DFT results

LaVO4 (No. 14) / optB88-vdW / calculated largest spacing between adjacent energy levels near the Fermi level: 3.676 eV / calculated highest occupied to lowest unoccupied eigenvalue gap: 3.676 eV; vs measured: band gap = 3.4 eV (monoclinic monazite, powder, 300 K, diffuse reflectance)
ordered CdGeP0.5As1.5 (No. 5), Sb(As) (site 1 of 2), 1 of 12 replaced / hybrid DFT (HSE06) / calculated largest spacing between adjacent energy levels near the Fermi level: 0.705 eV / calculated highest occupied to lowest unoccupied eigenvalue gap: 0.705 eV
Ti6In2N (No. 123), Pb(In), 1 of 8 replaced / MN15-L / near-Fermi-level density of states (DOS, window half-width ≈ 0.4 eV): 1.061 states/eV per atom
KAgRuF6 (P312), neutral He interstitial, 27-atom cell / r2SCAN+rVV10 / net spin magnetization integrated over the cell: 6 μ_B